DFT results

Task: estimate the rev-vdW-DF2 result for PbSb2S2Te2 (R3m).
Answer: average volume per atom 28 Å3/atom

Q: What does GGA-PBEsol give for Cu2 In1 O4 Sc1 (P-3m1) (ε_biax = +3% in the (0001) plane)?
A: The average volume per atom is 14 Å3/atom.

Task: estimate the PET-OMat-S (machine-learned potential) result for Co1 Ge2 Ni2 Pt1 Si2 (Pm).
Answer: average volume per atom 14 Å3/atom

In the lab, unstrained Na1 Pb3 (Pm-3m) shows a volume of 28.93 Å³/atom (diffraction).
Q: What does r²SCAN+rVV10 give for Na1 Pb3 (P4/mmm) (ε_biax = -2.25% in the (110) plane)?
A: The average volume per atom is 28 Å3/atom.

Q: What does GGA-PBEsol give for Hf1 Mo1 N2 (P-6m2) (ε_biax = +1% in the (0001) plane)?
A: The average volume per atom is 11 Å3/atom.

Experiment gives LaN (Fm-3m) a volume of 18.50 Å³/atom (diffraction).
Task: estimate the PBEsol+SOC result for rock-salt lanthanum nitride.
Answer: average volume per atom 18 Å3/atom

Task: estimate the PBE+U result for Fe5 O8 P1 (C2).
Answer: average volume per atom 11 Å3/atom

Q: What does DFT-LDA give for WMoS4 (P-6m2)?
A: The average volume per atom is 17 Å3/atom.

Q: What does PBE+D3(BJ) give for 1T-hafnium diselenide (P-3m1)?
A: The average volume per atom is 24 Å3/atom.

Q: What does MACE-MPA-0 (machine-learned potential) give for Hf2 Ni1 Pt1 Sn2 (R3m) (ε_biax = -0.75% in the (0001) plane)?
A: The average volume per atom is 20 Å3/atom.

Task: estimate the DFT-LDA result for Nb1 O6 Pb2 Ti1 (P4mm) (remark: doubtful).
Answer: average volume per atom 12 Å3/atom

Q: What does EAM (force field) give for Au1 Ni7 (Fm-3m)?
A: The average volume per atom is 12 Å3/atom.

Q: What does GGA-PBE give for RbKMnF4 (I4mm) (+1.5% biaxial strain in the (100) plane)?
A: The average volume per atom is 18 Å3/atom.

Q: What does r2SCAN meta-GGA give for Ca2FeMoBi4 (P-4m2) (at 6 GPa)?
A: The average volume per atom is 24 Å3/atom.

Q: What does SevenNet-0 (machine-learned potential) give for Cr2 O9 S1 (Cmmm)?
A: The average volume per atom is 12 Å3/atom.

Q: What does r2SCAN meta-GGA give for N5 Nb3 Ta1 V1 (R3m) (pressure: 2 GPa)?
A: The average volume per atom is 10 Å3/atom.

Q: What does GGA-PBE give for Bi1 Ni1 Pd2 (Pmma)?
A: The average volume per atom is 17 Å3/atom.

Task: estimate the PET-MAD-S 1.6 (machine-learned potential) result for InScN2 (P4/mmm).
Answer: average volume per atom 12 Å3/atom

Task: estimate the r²SCAN+D3(BJ) result for W4Se3Te5 (Pm).
Answer: average volume per atom 24 Å3/atom

Task: estimate the MACE-MPA-0 (machine-learned potential) result for CdZrO3 (R3c) (-3% uniaxial strain along [1-100]).
Answer: average volume per atom 13 Å3/atom

Q: What does GGA-PBE give for Cd1 Mg2 Se4 Zn1 (Pm) (uniaxial strain ε = +1% along [100])?
A: The average volume per atom is 27 Å3/atom.

Task: estimate the DFT-LDA result for Al1 As1 Ga1 N1 (P3m1) (ε_biax = -3% in the (0001) plane).
Answer: average volume per atom 15 Å3/atom

Task: estimate the GGA-PBE result for Cd1 S4 Zn3 (P3m1).
Answer: average volume per atom 22 Å3/atom

Task: estimate the SevenNet-l3i5+D3(BJ) (machine-learned potential) result for K4SbTaO6 (P3) (-3% uniaxial strain along [0001]).
Answer: average volume per atom 17 Å3/atom